Comparing methods with experiment: lattice constant a

Sc2VRh5B2 (P4/mbm). Calculations give 9.334 Å with r²SCAN. Measurements give 9.278 Å (298 K).

Er3CoGaS7 (P63). Calculations give 9.459 Å with GGA-PBE. Measurements give 9.471 Å (powder XRD).

Ti2CS (P63/mmc). Calculations give 3.176 Å with PBE0, 3.203 Å with GGA-PBE and 3.205 Å with r²SCAN. Measurements give 3.2 Å (hexagonal), 3.205 Å (300 K, powder XRD) and 3.21 Å (MAX phase).

NdAuPb (P63/mmc). Calculations give 4.897 Å with GGA-PBEsol. Experiment gives 4.764 Å (CaIn2 type, X-ray powder diffraction).